According to SevenNet-0 (machine-learned potential), ZrTiN2O (space group C2/m) has a mean atomic volume of 13 A^3/atom. According to r2SCAN+rVV10, 1T-HfSe2 (space group P-3m1) has a mean atomic volume of 25 A^3/atom. According to EAM (force field), Ta2TiMo9 (space group Immm) has a mean atomic volume of 16 A^3/atom. According to DFT-r2SCAN, NiSn4 (space group I4/mmm) has a mean atomic volume of 24 A^3/atom. At the DFT-HSE06 level, zinc-blende MnTe (remark: not the ground state) shows a mean atomic volume of 33 A^3/atom. In the lab, MnTe (P63/mmc) shows a volume of 25.08 Å³/atom (diffraction). According to DFT-HSE06, La3ZnGa2 (space group P4/mmm) has a mean atomic volume of 27 A^3/atom. At the r2SCAN+D3(BJ)-ATM level, MgAg2TiS4 (space group I-4) shows a mean atomic volume of 22 A^3/atom. According to PET-MAD-S 1.6 (machine-learned potential), TaNb2Mo3 (space group P4/mmm) has a mean atomic volume of 17 A^3/atom. At the vdW-DF level, RbCuSe (space group P-6m2) shows a mean atomic volume of 29 A^3/atom. According to DFT-PBEsol, ordered TiSi0.75Ge0.25 (space group Cm) has a mean atomic volume of 15 A^3/atom. According to DFT-PBEsol, CeCuGe (space group P63/mmc) (under biaxial strain of -0.8% in the (0001) plane) has a mean atomic volume of 20 A^3/atom. In the lab, unstrained CeCuGe (P63/mmc) shows a volume of 21.15 Å³/atom (diffraction). According to r2SCAN+rVV10, LiTl4F5 (space group I4/m) has a mean atomic volume of 17 A^3/atom. At the DFT-PBEsol level, Mg2Hg4Se5S (space group Cm) shows a mean atomic volume of 27 A^3/atom. At the DFT-PBEsol level, Al4Ga2Sb5As (space group R3) shows a mean atomic volume of 28 A^3/atom. At the DFT-PBEsol level, Rh4Fe (space group I4/m) (remark: not the ground state) shows a mean atomic volume of 13 A^3/atom. According to BLYP, CdPdNiIn (space group F-43m) has a mean atomic volume of 18 A^3/atom. At the DFT-PBEsol level, SrBaMgPAs (space group Cmc21) shows a mean atomic volume of 29 A^3/atom. At the rVV10 level, ordered Sn0.5Ge0.5Se2 (space group C2/m) (remark: doubtful: it relaxed to a cell whose proportions differ from the given one's by over 8%) shows a mean atomic volume of 25 A^3/atom. At the DFT (LDA) level, Sn3C (space group Imm2) shows a mean atomic volume of 24 A^3/atom. At the DFT-PBEsol level, Na3In3SeS5 (space group P31m) shows a mean atomic volume of 21 A^3/atom. According to CHGNet 0.3.0 (machine-learned potential), BaCu3O4 (space group Cmmm) (+1.5% [001] uniaxial strain) has a mean atomic volume of 15 A^3/atom. Experiment gives unstrained BaCu3O4 (Cmmm) a volume of 14.80 Å³/atom (diffraction). According to DFT-PBEsol, Au4CuIn (space group P3m1) (remark: doubtful) has a mean atomic volume of 17 A^3/atom. At the DFT (LDA) level, C15 YbCo2 (remark: doubtful) shows a mean atomic volume of 13 A^3/atom. As measured, it has a volume of 15.04 Å³/atom (diffraction). At the DFT-HSE06 level, Ti3InB (space group Pm-3m) shows a mean atomic volume of 16 A^3/atom. According to optPBE-vdW, beta1-Cu3Al has a mean atomic volume of 13 A^3/atom. According to DFT (LDA), ScRh3C (space group Pm-3m) has a mean atomic volume of 13 A^3/atom. At the DFT-HSE06 level, MgZn2Be3As3H3 (space group R3) shows a mean atomic volume of 13 A^3/atom. According to DFT-PBEsol, SnZnS2 (space group P-3m1) has a mean atomic volume of 20 A^3/atom. According to WC, Al2S2Te (space group I41md) has a mean atomic volume of 25 A^3/atom. According to DFT-PBEsol, Ag2B (space group Fm-3m) has a mean atomic volume of 14 A^3/atom. At the DFT-r2SCAN level, ordered Mg0.25Cd0.75S0.75Se0.25 (space group P3m1) (under biaxial strain of +1.2% in the (0001) plane) shows a mean atomic volume of 26 A^3/atom. According to vdW-DF3-opt1, ordered Ba0.5Sr0.5ZrO3 (space group I-42m) has a mean atomic volume of 14 A^3/atom.